DFT results

Compound & Space group & Case & experimental value & Functional & Remark & Result \\
\hline
Al₄PAs₂Sb & P3m1 & - & - & r²SCAN & - & wavenumber of the lowest-lying optical phonon at the Brillouin zone centre (negative if imaginary) 50.99 cm-1 \\
Ni₂GeSi & Pmc2₁ & +3% biaxial strain in the (001) plane, other dimensions held & - & GGA-PBEsol & - & electronic density of states near the Fermi level (within about 0.2 eV) 0.313 states/eV per atom \\
Si₃C & P3m1 & +1.6% biaxial strain in the (0001) plane & - & Tersoff (force field) & - & total energy per atom referenced to zero strain 0.509 meV/atom; mean in-plane stress (negative in compression) 1.165 GPa \\
TaMo & Cmmm & - & - & GGA-PBEsol & - & electronic density of states near the Fermi level (within about 0.2 eV) 0.724 states/eV per atom; average Fermi velocity 6.477 10⁵ m/s \\
Na2TiWO6 & R3 & - & - & GGA-PBE & - & mass density 5.327 g/cm³; mean nearest-neighbour (NN) spacing 1.975 Å; cell parameter a 5.455 Å; c-axis lattice parameter 13.56 Å; avg. NN distance at the Na site (6 neighbors) 2.507 Å \\
Nb₃W₃Co₆Pt & Cm & - & - & AM05 & doubtful: it includes the strain energy of another functional's geometry & formation energy from the elements -0.20 eV per atom \\
MnFeCoNi & P2/m & - & MnFeCoNi (fcc, Fm-3m): saturation moment per atom 0.19 μB (as-cast, not at 0 K) & GGA-PBE & - & net magnetization 1.39 μB per atom \\
ZrSi₂O₆ & C222 & +2.4% biaxial strain in the (001) plane & - & DFT-LDA & doubtful & reciprocal of the direction-averaged inverse hole effective mass 1.850 m0 \\
CuGaO2 & Pna21 & - & a = 5.46, b = 6.61, c = 5.274 Å (293 K, synchrotron powder X-ray diffraction, on the paper's own axes); CuGaO2 (R-3m): density 6.034 g/cm³ (X-ray) & GGA-PBEsol & - & mass density 5.883 g/cm³; mean nearest-neighbour (NN) spacing 1.877 Å; cell parameter a 5.339 Å; b-axis length 6.445 Å; c-axis lattice parameter 5.423 Å; avg. NN distance at the Cu site (4 neighbors) 2.138 Å \\
MnSbSe₂I & C2/m & no spin & - & GGA-PBEsol & - & total energy relative to the ferromagnetically initialized calculation 941.7 meV per Mn atom \\
SnSSe & Cm & +1.6% biaxial strain in the (001) plane & SnSSe (alloy, P-3m1): band gap 1.59 eV (nanostructure, diffuse reflectance) & HSE06@PBE & - & calculated VBM–CBM gap 1.30 eV \\
body-centered cubic W & - & - & shear modulus 150 GPa (approximate), Young's modulus 411 GPa (isotropic), C11 522.39 GPa (cubic, single crystal, 297 K), C12 198 GPa (bcc, single crystal, 298 K), C44 160 GPa (bcc), Poisson's ratio 0.28 (wire) & CHGNet 0.3.0 (machine-learned potential) & - & G_Hill 53.58 GPa; Hill Young's modulus EH 150.6 GPa; elastic modulus C11 321.2 GPa; elastic modulus C12 235.7 GPa; elastic modulus C44 62.29 GPa; Voigt-Reuss-Hill Poisson ratio ν_VRH 0.405 \\
Ba₂TiMnO₆ & Fm-3m & - & - & GGA-PBEsol & not the ground state; without LO-TO splitting & highest-frequency Γ mode without LO–TO splitting 704 cm-1 \\
ScNbO₄ & Cmc2₁ & - & - & GGA-PBE & - & cell parameter a 3.698 Å; b-axis length 16.15 Å; c-axis lattice parameter 5.249 Å; mass density 4.277 g/cm³; mean nearest-neighbour (NN) spacing 1.943 Å \\
NbMoSe₄ & Cm & +1.5% uniaxial strain along [100] & - & DFT-LDA & - & electronic density of states near the Fermi level (within about 0.2 eV) 0.605 states/eV per atom \\
ZrO₂ & P4₂/nmc & - & ZrO2 (ZrO2 type, 7-coordinated, P21/c): bulk modulus 210 GPa & r²SCAN & - & bulk elastic modulus 193 GPa \\
HfTiSi₂C₄ & P3m1 & -3% biaxial strain in the (0001) plane & - & vdW-DF-cx & - & calculated VBM–CBM gap 0.86 eV \\
HfZrC2 & P4/mmm & - & - & PET-MAD-S 1.6 (machine-learned potential) & - & V/N 12.8 Å³ per atom \\
Mo₄SSe₅Te₂ & Pm & - & - & PBE+D3(BJ) & - & reciprocal of the direction-averaged inverse hole effective mass 1.152 m0 \\
Li8ZrO6 & R-3 & at 9 GPa & - & WC & doubtful & CBM effective mass 1.77 m0 \\
NbTe₂ & - & 2D form & - & GGA-PBE & - & vacuum work function 5.01 eV \\
TaMo₂ReS₈ & P2/m & at 3 GPa & - & DFT-LDA & - & V/N 16.0 Å³ per atom \\
CaSbBr & Fdd2 & - & - & AM05 & - & electronic density of states near the Fermi level (within about 0.2 eV) 0.361 states/eV per atom \\
NbPO₅ & Cc & on the lattice of NbSbO5 & - & GGA-PBE & doubtful & reciprocal of the direction-averaged inverse hole effective mass 2.397 m0 \\
HfZrO₄ & Pc & - & - & GW (G0W0@PBE) & - & calculated VBM–CBM gap 5.42 eV \\
HgIn2S4 & Fd-3m & - & smallest direct gap 1.75 eV (optical reflection) & HSE & - & calculated minimum direct band gap 1.821 eV \\
Ta₂Te₃S & - & 2D form & - & GGA-PBEsol & - & calculated VBM–CBM gap 0.00 eV \\
MgZnAl4S8 & F-43m & - & - & GGA-PBEsol & - & mass density 2.957 g/cm³; mean nearest-neighbour (NN) spacing 2.374 Å; cell parameter a 10.07 Å; avg. NN distance at the S site (4 neighbors) 2.402 Å \\
LuAuGe & P63mc & - & volume 19.68 Å³/atom (diffraction) & AM05 & - & V/N 19.4 Å³ per atom \\
layered LiTiO2 & R-3m & - & - & GGA-PBEsol & - & DOS at the Fermi level 0.375 states/eV per atom; average Fermi velocity 4.530 10⁵ m/s \\
brookite TiO2 & Pbca & -0.5% uniaxial strain along [010] & - & GGA-PBE & - & total energy per atom referenced to zero strain 0.176 meV/atom; axial stress under uniaxial loading (tensile positive) -0.898 GPa \\
TaV₄Al₃ & I4/mcm & - & - & GGA-PBE & - & cell parameter a 9.905 Å; c-axis lattice parameter 4.920 Å \\